* FeIr3Ni2Si3 in P3m1: MACE-MPA-0 (machine-learned potential) average volume per atom 14.0 Å³/atom
* ordered Mg₀.₅Cd₀.₅Te in R3m: r2SCAN+rVV10 average volume per atom 34.0 Å³/atom
* Tl₃AsO₃ in R3m: SevenNet-l3i5 (machine-learned potential) average volume per atom 22.6 Å³/atom
* Si3GeO8 in C2: DFT (PBEsol) average volume per atom 14.8 Å³/atom
* ZrMoN2 in P-6: PW91 average volume per atom 11.9 Å³/atom
* ordered Sn₀.₂Ge₀.₁Si₀.₇ in R3m, (0001)-plane biaxial strain: -3%: PET-OMAD-S (machine-learned potential) average volume per atom 21.9 Å³/atom
* Ga₄TeSe₂S in P3m1, P3m1 atomic arrangement with 0% mixed pairs: MACE-MPA-0+D3(BJ) (machine-learned potential) average volume per atom 25.1 Å³/atom
* TaCoGe₂Si₂ in R3m: DFT (PBE) average volume per atom 15.8 Å³/atom
* indium trifluoride (InF₃) in Pm-3m, (001)-plane biaxial strain: -1.2%: MACE-MPA-0 (machine-learned potential) average volume per atom 18.2 Å³/atom; vs lab value: unstrained InF3 (R-3c): volume 15.19 Å³/atom (diffraction)
* B1 hafnium(III) nitride: MS2 average volume per atom 11.4 Å³/atom; vs lab value: volume 11.53 Å³/atom (diffraction)
* Co3Mn2S2 in R-3m, -3% biaxial strain in the (0001) plane: DFT (PBEsol) average volume per atom 12.0 Å³/atom
* rhombohedral barium metatitanate, (0001)-plane biaxial strain: +1.5%: rigid-ion Morse (force field) (remark: doubtful) average volume per atom 13.1 Å³/atom; vs lab value: unstrained BaTiO3 (R3m): volume 12.84 Å³/atom (diffraction)